First-principles data

1. NbW2ReS8 in Pmm2, neutral O interstitial, 24-atom cell: HSE06@PBE computed widest gap near the Fermi level 1.037 eV, computed gap between filled and empty levels 1.037 eV
2. Cd<sub>2</sub>P<sub>2</sub>O<sub>7</sub> in C2/m, No. 12: PBEsol computed widest gap near the Fermi level 2.775 eV, computed gap between filled and empty levels 2.775 eV
3. Ge2PBr, sheet: PBE computed widest gap near the Fermi level 1.221 eV, computed gap between filled and empty levels 1.221 eV
4. LiNbO3-type ZnGeO3 in R3c, neutral Zn-on-Ge antisite, 40-atom cell: PBEsol (remark: doubtful: the moment doesn't fit the electron count, so bands are partly filled on this k-mesh) computed widest gap near the Fermi level 1.881 eV, computed gap between filled and empty levels 0.000 eV
5. ordered Sn<sub>0.2</sub>Si<sub>0.8</sub>C in I-4m2, No. 119, As substituting for C (site 3 of 3), 1 of 25 replaced: PBE computed widest gap near the Fermi level 0.943 eV, computed gap between filled and empty levels 0.000 eV
6. TiSiC<sub>2</sub> in P3m1, No. 156, Ta substituting for Ti (site 2 of 3), 1 of 9 replaced: PBE (remark: doubtful: the moment doesn't fit the electron count, so bands are partly filled on this k-mesh) computed widest gap near the Fermi level 0.509 eV, computed gap between filled and empty levels 0.000 eV
7. CdPbSeTe in R3m, No. 160, neutral Pb vacancy, periodic cell with 28 atoms: PBEsol computed widest gap near the Fermi level 0.420 eV, computed gap between filled and empty levels 0.000 eV
8. SnCu<sub>2</sub>MgTe<sub>4</sub> in I-4, No. 82: RPBE computed widest gap near the Fermi level 0.382 eV, computed gap between filled and empty levels 0.000 eV
9. Fe2TeSO8F2 in C2, Ni substituting for Fe, 1 in 4: PBE computed widest gap near the Fermi level 0.635 eV, computed gap between filled and empty levels 0.635 eV
10. quartz (SiO<sub>2</sub>) in P3<sub>1</sub>21, No. 152: PBEsol computed widest gap near the Fermi level 5.740 eV, computed gap between filled and empty levels 5.740 eV [measured: band gap 8.6 eV (XPS valence edge plus core-level electron energy loss onset)]
11. ordered Ge<sub>0.375</sub>Si<sub>0.625</sub> in R3m, No. 160: PW91 computed widest gap near the Fermi level 0.618 eV, computed gap between filled and empty levels 0.618 eV
12. ordered Sn<sub>0.5</sub>Ge<sub>0.5</sub>O<sub>2</sub> in Cmmm, No. 65, Si substituting for Ge, 1 of 4 replaced: HSE06@PBE computed widest gap near the Fermi level 3.062 eV, computed gap between filled and empty levels 3.062 eV
13. GaAl5As6 in Pmm2: PBE computed widest gap near the Fermi level 1.417 eV, computed gap between filled and empty levels 1.417 eV
14. H<sub>4</sub>FeMnO<sub>4</sub> in P2/m, No. 10: HSE06 (remark: not the ground state) computed widest gap near the Fermi level 2.481 eV, computed gap between filled and empty levels 2.481 eV, largest spin moment on one atom 4.316 μB
15. ZrGeO<sub>4</sub> in P4/nbm, No. 125: r2SCAN+D3(BJ)-ATM computed widest gap near the Fermi level 4.151 eV, computed gap between filled and empty levels 4.151 eV
16. ordered NaCl<sub>0.8</sub>Br<sub>0.2</sub> in C2/m, No. 12, K substituting for Na (site 3 of 3), 1 of 15 replaced: PBEsol (remark: doubtful: it relaxed to a cell whose proportions differ from the given one's by over 8%) computed widest gap near the Fermi level 4.141 eV, computed gap between filled and empty levels 4.141 eV